Formula & Symmetry & Case & Theory & Remark & Result & experiment \\
\hline
MgI2 & - & 2D slab & HSE06 & - & calculated smallest direct gap 5.138 eV & - \\
MoSeTe & - & 2D slab, -1.2% biaxial strain in its plane & PBEsol & doubtful & EA 4.16 eV & - \\
YInGa4Al2N8 & Pm & +2.4% uniaxial strain along [100], other dimensions held & PBE & - & m_h* (harmonic average over directions) 0.853 mₑ & - \\
Li2VSe2 & No. 115 & spins ferromagnetic & HSE06 & - & calculated energy band gap 0.00 eV & - \\
trigonal Te & No. 152 & - & LDA & - & K_0 42 GPa & bulk modulus 23 GPa (298 K, isothermal) \\
InAl3N4 & P3m1 & at 8 GPa & PBEsol & without LO-TO splitting & highest Γ-point phonon frequency 845 cm⁻¹ & - \\
rock-salt SnSe & - & - & PBEsol & - & longitudinal sound velocity v_l (polycrystalline) 3.988 km/s; v_t (polycrystal) 2.279 km/s; Debye temperature (elastic) 253.7 K & SnSe (Pnma): longitudinal speed of sound 2730 m/s (ultrasonic pulse echo), transverse speed of sound 1250 m/s (ultrasonic pulse echo), Debye temperature 142 K (300 K, from elastic constants, derived from sound speeds along b, ultrasonic pulse-echo) \\
Hf2S2SeTe & - & 2D slab, +1.2% biaxial strain in its plane & PBEsol & - & strain energy 2.599 meV per atom; mean in-plane 2D stress (positive = tensile) 0.918 N/m; DOS within ~0.2 eV of E_F 0.077 states/eV per atom & - \\
Sn3SeTe2 & No. 164 & - & PBE0 & doubtful: the step to a band edge, which was taken from another method's bands, may not hold here & calculated energy band gap 0.28 eV & - \\
WNbSiGe & No. 25 & - & PET-OMAD-S (machine-learned potential) & without LO-TO splitting & highest Γ-point phonon frequency 431 cm⁻¹ & - \\
WMo & No. 67 & at 3 GPa & EAM (force field) & without LO-TO splitting & highest Γ-point phonon frequency 275 cm⁻¹ & - \\
Ba2ScTaO6 & No. 123 & -1.2% biaxial strain in the (001) plane & r²SCAN & doubtful & m_e* 0.46 mₑ & - \\
TaRu3 & No. 221 & +1.5% uniaxial strain along [110] & vdW-DF-C09 & doubtful: the k-mesh, or the interpolation on it, may be too coarse & strain energy 3.767 meV per atom; axial stress under uniaxial loading (tensile positive) 5.439 GPa & - \\
CoAgZn2 & No. 123 & -0.5% biaxial strain in the (001) plane & PBEsol & - & ⟨v_F⟩ 4.644 10⁵ m/s & - \\
InGaS3 & No. 12 & - & PBEsol & - & minimum optical phonon frequency ω_min at the Γ point (imaginary modes negative) -86.15 cm⁻¹ & - \\
Fe2Co3Ag3 & No. 99 & +1.5% uniaxial strain along [001], other dimensions held & r2SCAN+rVV10 & doubtful & spin polarization near the Fermi level -67.78 % & - \\
NaMnF4 & P21/c & +3% biaxial strain in the (001) plane & PBE & - & lattice parameter along the a axis 5.996 Å; lattice constant b 5.148 Å; lattice parameter c 5.791 Å; crystal density 3.028 g/cc; mean nearest-neighbour distance 1.942 Å; shortest Mn–neighbor distance in the first coordination shell 1.853 Å & NaMnF4 (P21/c): a = 5.736, b = 4.892, c = 5.748 Å (single crystal, single-crystal X-ray diffraction, on the paper's own axes) \\
BaSrTi2O6 & No. 8 & - & PBE & - & m_e* 1.16 mₑ & - \\
wurtzite SiGe & P63mc & -4.5% uniaxial strain along [11-20], other dimensions held & Tersoff (force field) & - & minimum optical phonon frequency ω_min at the Γ point (imaginary modes negative) 127.0 cm⁻¹ & - \\
A15 Nb3Os & - & - & LDA & - & calculated energy band gap 0.00 eV & band gap 0 eV (A15, a metal, no gap) \\
BN & - & sheet & SCAN & - & m_e* 0.93 mₑ & - \\
Ag3CuNi2Sn2 & P-4m2 & - & r²SCAN & - & DOS within ~0.2 eV of E_F 0.403 states/eV per atom & - \\
Ca2NiGe3 & No. 58 & - & PBE & - & net magnetic moment μ 0.00 μB per atom & - \\
TaMoN2 & No. 156 & - & LDA & - & DOS within ~0.2 eV of E_F 0.329 states/eV per atom & - \\